Compound  Symmetry  expt.  Method  V/N [Å3/atom]
Sc3TaSn2  P-3m1, #164  -  GGA-PBEsol  20.5
rosiaite-type PbSb2O6  -  volume = 14.54 Å³/atom (diffraction)  r2SCAN meta-GGA  14.7
Sr2Nb2O7  Cmc2_1, #36  volume = 13.58 Å³/atom (diffraction)  PET-OMat-S (machine-learned potential)  14.5
Rb2CdGeTe4  I-42m, #121  -  TPSSh  35.8